First-principles data

According to r2SCAN, at 300 K with vibrations, bismuth phosphate in P213, no. 198 has a r2SCAN volume at 300 K including vibrational effects of 13.41 Å^3/atom. Measurements on BiPO4 (P21/m) find a volume of 13.44 Å³/atom (diffraction).
According to r2SCAN+rVV10, ZnPdGa2Te5 in P3m1, no. 156 has a magnetization M of 0.0 μ_B/atom.
At the r2SCAN level, B2O3 in Imm2 shows a bulk modulus B0 of 156 GPa. When B2O3 (Cmc21) is measured, the bulk modulus is 169 GPa (powder, synchrotron X-ray diffraction in a diamond anvil cell).
According to r2SCAN+U+rVV10, NiFe2Cl6 in P21, no. 4 has a V/N of 21 Å^3/atom.
According to r2SCAN, Ba2Co2O5 in I41/amd, no. 141 has a V/N of 16 Å^3/atom.
According to r2SCAN+rVV10, CsScGeS4 in I222, no. 23 has a density ρ of 2.84 g/cm^3, an E_compound − E_competing phases of 113 meV atom⁻¹ and a cohesion energy of 4.33 eV/atom.
According to r2SCAN+rVV10, the (102) surface of Cr2Se2S in Pna21, no. 33 (remark: may be polar) has a γ_surf of 1.0 J/m2.
According to r2SCAN, ZrCoNi4 in P63mc, no. 186 has a magnetization M of 0.5 μ_B/atom.
According to r2SCAN, CuPd2F6 in P21/c, no. 14 has a largest local moment of 1.35 μ_B, a μ_0M_s of 0.00 T and an energetic preference for ferromagnetism over the lowest-lying alternative ordering of -71 meV per magnetic atom.
According to r2SCAN, FeNi4SbTe2 in Pc, no. 7 has a density ρ of 7.47 g/cm^3, an E_compound − E_competing phases of 96 meV atom⁻¹, a cohesion energy of 3.92 eV/atom and a total DOS at the Fermi energy of 0.55 per eV per atom.
According to r2SCAN, Ti9PbSi2C6 in P63/mmc, no. 194 has a shear modulus of elasticity of 130.5 GPa and a Young's modulus of 315 GPa.
According to PBEsol, Ti3BO in Cmcm, no. 63 has a V/N of 11 Å^3/atom.